First-principles data

filled skutterudite CeFe4P12 (Im-3, cubic) by optB88-vdW => unit-cell parameter a 7.829 Å [expt.: a = 7.792 Å (filled skutterudite, cubic, single crystal, 297 K, X-ray azimuthal scan of 002 reflection)]